WLiN2 (#194) was studied in DFT-PBE, where its volume equals 10.0 Å³ per atom.

W3As2O12 (#157) was studied in DFT-r2SCAN, where its volume equals 15.4 Å³ per atom.

Within r2SCAN+rVV10, C4N6 (Cmce) is found to have a volume of 13.3 Å³ per atom. Measurements on it find a volume of 14.21 Å³/atom (150 K, diffraction).

FrAs4O6Cl (#191) was studied in r2SCAN+rVV10, where its volume equals 19.2 Å³ per atom.

Within DFT-r2SCAN, ZnCuPd4Ni2 (#123) is found to have a volume of 13.3 Å³ per atom.

BiCuCs2 (#63) was studied in DFT-PBE, where its volume equals 44.1 Å³ per atom.

Pt3PrSi (#99) was studied in DFT-PBE, where its volume equals 18.8 Å³ per atom.

Ni3ScB2 (#191) was studied in DFT-r2SCAN, where its volume equals 10.3 Å³ per atom.

Within DFT-r2SCAN, FeMnCsS3 (#20) is found to have a volume of 26.9 Å³ per atom.

Within DFT-PBE, BiGa2Sb (#160) is found to have a volume of 31.7 Å³ per atom.

Within r2SCAN+rVV10, SrCl2·2H2O (#15) is found to have a volume of 13.1 Å³ per atom. In experiments on SrCl2·2H2O (C2/c), the volume is 13.43 Å³/atom (300 K, diffraction).

Within DFT-r2SCAN, RbZrS2 (P63/mmc) is found to have a volume of 23.7 Å³ per atom.

Within DFT-r2SCAN, FeCdS2 (#115) is found to have a volume of 22.3 Å³ per atom.

AlGaTe2 (#31) was studied in DFT-r2SCAN, where its volume equals 33.0 Å³ per atom.

PdGa2Br8 (C2/m) was studied in r2SCAN+rVV10, where its volume equals 31.0 Å³ per atom. In experiments on it, the volume is 33.46 Å³/atom (diffraction).

Mn4P2S (I-4m2) was studied in r2SCAN+rVV10, where its volume equals 18.9 Å³ per atom.